First-principles data

crystal & space group & system & method & computed E$_{g}$ (direct) [eV] & measured \\
\hline
ordered In$_{0.5}$Ga$_{0.5}$N & P3m1 & under biaxial strain of +1.2% in the (0001) plane & GLLB-SC & 1.068 & In0.5Ga0.5N (alloy, wurtzite, P63mc): band gap 1.75 eV (film, 295 K, optical absorption) \\